In experiments on BiLu (Fm-3m), the resistivity is 21.6 μΩ cm (single crystal, 300 K, four-probe). Within r2SCAN meta-GGA, NaCl-type BiLu is found to have a bulk resistivity at room temperature of 25.5 uOhm cm.
tetragonal SnBaF5 (#139) was studied in r2SCAN meta-GGA, where its average volume per atom equals 19.1 Å3/atom.
Ag2PbHgCl6 (R3) was studied in HSE06 hybrid DFT, where its calculated minimum direct energy gap equals 3.29 eV.
Within r2SCAN+rVV10, CsAuO (I4/mmm) is found to have a maximum Brillouin figure of merit n⁷p²/(ρv) of 369.9 10⁻⁹ m² s/kg, a pressure derivative of the average refractive index (dn/dP) of 29.04 10⁻³ per GPa, a stress-optical constant C_max of 24.8 per TPa and a maximum M2 (longitudinal acoustic mode) of 56.37 10⁻¹⁵ s³/kg.
Within r2SCAN meta-GGA, tetragonal CdHg2 (#139) is found to have an average volume per atom of 23.9 Å3/atom.
tetragonal Be2CuCo (#123) was studied in anisotropic Eliashberg theory in PBEsol, where its superconducting transition temperature from anisotropic Eliashberg theory equals 0.0 K.
rhombohedral AlLuF6 (#148) was studied in r2SCAN meta-GGA, where its clamped-ion dielectric permittivity ε(∞) equals 2.08.
hexagonal Bi2CdSe (#194) was studied in r2SCAN+rVV10, where its E_form equals -0.22 eV atom⁻¹.
Within r2SCAN+rVV10, tetragonal SnHgAg2Se4 (#121) is found to have a calculated band-gap energy of 0.00 eV.
K5Na5Ga2O8 (P21) was studied in r2SCAN meta-GGA, where its magnetic moment equals 0.00 μ_B/atom.
Within rev-vdW-DF2, tetragonal SnCl2F2 (#139) is found to have an average volume per atom of 24.3 Å3/atom.
Within PBEsol, quasi-harmonic to first order, AuCu3-type YTl3 (Pm-3m) is found to have a direction-averaged linear CTE at 300 K from PBEsol of 20.4 ppm/K, a PBEsol Grüneisen parameter γ at 300 K of 2.13 and a PBEsol thermal pressure coefficient at 300 K of 3.44 MPa/K.